With DFT (r2SCAN), we obtain for 3R-copper scandium oxide a shear modulus (Hill average) of 49.38 GPa, a Young's modulus (Hill average) of 133.5 GPa, an elastic constant C11 of 224.4 GPa, an elastic constant C12 of 72.44 GPa and an elastic constant C13 of 105.8 GPa. With DFT (r2SCAN), we obtain for Nb2CoRu3 in Cmmm an energy of formation of -0.18 eV per atom. With DFT (PBEsol), we obtain for ZrSi5N8 in F-43m (on the lattice of GeSi5N8) a calculated band gap of 3.31 eV. With SevenNet-0 (machine-learned potential), we obtain for Pb2Sr3Ba3SbGe3 in C2 (remark: without LO-TO splitting) a top optical phonon of 122 cm⁻¹. With DFT (PBEsol), we obtain for ordered Na0.5Li0.5BC in P-6m2 (+2% uniaxial strain along [0001]) a volume of 8.6 Å³ per atom. Calculations on Co7Rh in Fm-3m (+4.5% biaxial strain in the (001) plane) with DFT (r2SCAN) yield a net moment of 1.77 μB per atom. With DFT (PBEsol), we obtain for Mn4Fe2PbSi in P-4m2 (remark: doubtful) a volume of 12.1 Å³ per atom. With SevenNet-l3i5 (machine-learned potential), we obtain for PdAg2F3Br in Amm2 a volume of 18.8 Å³ per atom. In the lab, CO2 (alpha-CO2 (cubic), Pa-3) shows a highest zone-centre phonon of 2344 cm⁻¹ (film, 65 K, infrared transmission spectroscopy). Calculations on carbon dioxide-III in Cmce (at 6 GPa) with rVV10 (remark: without LO-TO splitting) yield a top optical phonon of 2320 cm⁻¹. Calculations on ordered Mg0.5Zn0.5S0.5Se0.5 in R3m with DFT (PBEsol) yield a mean electron mass of 0.16 electron masses. Calculations on ordered BeGeP1.5As0.5 in C2 with DFT (r2SCAN) yield a mean electron mass of 0.35 electron masses. With DFT (PBEsol), we obtain for indium disilicate (In2Si2O7) in P21/m (+1.5% uniaxial strain along [100], other dimensions held) a mean electron mass of 0.31 electron masses. With hybrid DFT (HSE06), we obtain for HfPbS3 in R3c (-1.6% biaxial strain in the (0001) plane) a calculated band gap of 1.77 eV. With HSEsol, we obtain for Co2V3 in C2/c (on the lattice of Mn3Co2) a calculated band gap of 0.00 eV. Calculations on Hg2Mg4SeTe5 in Cm with DFT (PBEsol) yield a volume of 32.6 Å³ per atom. Calculations on YSc2InN in P4/mmm with MACE-MPA-0 (machine-learned potential) yield a volume of 19.5 Å³ per atom. Calculations on SnGa3Co4 in P4/mmm (+1.5% uniaxial strain along [100], other dimensions held) with MS2 yield a density of states within about 0.2 eV of the Fermi level of 0.520 states/eV per atom. With MACE-MPA-0 (machine-learned potential), we obtain for CrTi5 in Cmmm a bulk modulus of 126 GPa. In experiments on SiO2 (P1), the volume is 14.74 Å³/atom (diffraction). With BKS (force field), we obtain for silica (SiO2) in P1 a volume of 17.6 Å³ per atom. With DFT (r2SCAN), we obtain for Ga6N2P3As in P3m1 (+3% shear strain between [1-100] and [0001]) a mean distance to the nearest neighbour of 2.174 Å, a shortest distance from P to its first shell of neighbours of 2.285 Å and a longest distance from P to its first shell of neighbours of 2.353 Å. With DFT (PBEsol), we obtain for Hg3MgS4 in Amm2 (+1.2% shear strain between [001] and [010]) an energy relative to the unstrained cell of 0.263 meV/atom and a shear stress of 0.284 GPa. With HSE06+D3, we obtain for Sn2HfS4Se2 in Cm a volume of 24.6 Å³ per atom. Calculations on AlMo2Ti3 in P4/mmm with r2SCAN+SOC yield a volume of 16.0 Å³ per atom. Calculations on ZnCu2PdY4 in R-3m with hybrid DFT (HSE06) yield a bulk modulus of 71 GPa. With DFT (PBEsol), we obtain for SrAg4Zn in P-6m2 (remark: without LO-TO splitting) a top optical phonon of 196 cm⁻¹. With DFT (PBEsol), we obtain for AlCo4Pt4 in I4/mmm a lowest optical phonon at the zone centre (negative if imaginary) of 92.60 cm⁻¹. Calculations on ordered Sn0.5Si0.5C in R3m with r2SCAN+rVV10 yield a volume of 13.6 Å³ per atom. With DFT (PBEsol), we obtain for CaMgAg3AuIn2 in R3m (R3m order with 50% unlike pairs) a density of states within about 0.4 eV of the Fermi level of 0.322 states/eV per atom. With PBEsol+DMFT, we obtain for MnTi4Se8 in C2/m a calculated band gap of 0.00 eV. With BEEF-vdW, we obtain for CaCrF6 in R-3 an energy of formation of -3.16 eV per atom. Calculations on bismuth oxysulfide (Bi2O2S) in Pnnm (+1.5% biaxial strain in the (100) plane) with DFT (r2SCAN) yield a mean electron mass of 0.22 electron masses. Calculations on SnCa2Ba in Cmcm (-0.8% biaxial strain in the (001) plane) with DFT (PBEsol) yield a volume of 38.0 Å³ per atom.